The (11-20) surface of PbSb2O6-type CaSb2O6 in P-31m (5.3 Å film) was studied in HSE06@PBE, where its electron affinity equals 5.0 eV.

Within r²SCAN, hcp Ru(0001) surface in P63/mmc, #194 (thickness t = 12.9 Å) is found to have a work function of 5.0 eV. In the lab, it shows a work function of 5.4 eV ((0001) face).